Computed values

Ta2NbWMo2 in Cmm2, (010) surface, 9.2 Å film | DFT (PBEsol) | work function 4.7 eV
CoPtCu in P3m1, (11-20) surface, 5.3 Å film | r2SCAN meta-GGA | work function 4.7 eV
ordered Zr0.5Ti0.5Te0.5Se1.5, 2D sheet | DFT (PBE) | work function 5.1 eV
Al-Cu compound AlCu in R-3m, #166, (10-10) facet, d_slab = 5.6 Å | DFT (PBE) | work function 4.3 eV
Y-Au-Zn compound YAuZn4 in P6/mmm, #191, (11-20) facet, d_slab = 4.4 Å | DFT (PBEsol) | work function 3.5 eV
(0001)-oriented dhcp aluminium surface, d_slab = 11.8 Å | DFT-LDA | work function 4.4 eV [experiment: Al (fcc, Fm-3m): work function 4.19 eV]
(001)-oriented ε-FeSi-type nickel monosilicide surface, d_slab = 8.9 Å | WC | work function 4.7 eV [experiment: NiSi (Pnma): work function 4.84 eV]
NiAs-type CrTe in P63/mmc, (10-10) surface, 14.0 Å film | revPBE | work function 4.3 eV
Co in Fm-3m, (111) surface, 14.2 Å film | DFT (PBE) | work function 5.0 eV [experiment: Co (fcc, Fm-3m): work function 5 eV]
(100)-oriented ordered PtGe0.5Si0.5 surface in Pmma, #51, d_slab = 9.9 Å | WC | work function 4.9 eV
W-Mo compound W4Mo3 in I4/mmm, #139, (110) facet, d_slab = 4.4 Å | r2SCAN meta-GGA | work function 4.5 eV
MnSi2 (manganese disilicide) in I4/mcm, #140, (101) facet, d_slab = 7.2 Å | r2SCAN meta-GGA (remark: doubtful) | work function 4.7 eV
Pd (palladium) in Fm-3m, #225, (111) facet, d_slab = 20.5 Å | r2SCAN meta-GGA | work function 5.2 eV [experiment: work function 5.55 eV ((111) face)]
BiSbSe3, As_Se center (next to 3 Sb) in a sheet, 1 out of 21 | DFT (PBEsol) (remark: doubtful) | work function 5.4 eV
(111)-oriented L12 Fe3Pt surface, d_slab = 8.5 Å | DFT (PBEsol) | work function 5.0 eV
(110)-oriented full-Heusler MnNi2Sb surface, d_slab = 6.3 Å | r2SCAN+rVV10 | work function 4.6 eV
GaS (gallium monosulfide), V_Ga[0] center in a sheet, supercell size: 36 atoms | vdW-DF2 (remark: doubtful) | work function 6.5 eV
(0001)-oriented trigonal tellurium surface, d_slab = 9.9 Å | MS2 | work function 4.6 eV [experiment: Te (P3121): work function 4.7 eV (polycrystal, preferred literature value)]
Fe3NiB2 (iron nickel boride) in Fmm2, #42, (110) facet, d_slab = 7.0 Å | DFT-LDA | work function 4.9 eV
NbZrN2 in P-6m2, (11-20) surface, 7.6 Å film | r2SCAN meta-GGA | work function 3.9 eV
Pd-In compound PdIn2 in I4/mmm, #139, (010) facet, d_slab = 5.5 Å | optB88-vdW | work function 4.1 eV
(010)-oriented TaWGe2Si2 surface in Amm2, #38, d_slab = 9.3 Å | r2SCAN meta-GGA | work function 4.3 eV
(111)-oriented Cu3Au-type TiPt3 surface, d_slab = 13.5 Å | DFT (PBEsol) | work function 5.3 eV [experiment: work function 5.02 eV (single crystal, (111) face, ultraviolet photoelectron spectroscopy)]
Rh-Co compound RhCo in P-6m2, #187, (11-20) facet, d_slab = 8.0 Å | DFT-LDA | work function 4.8 eV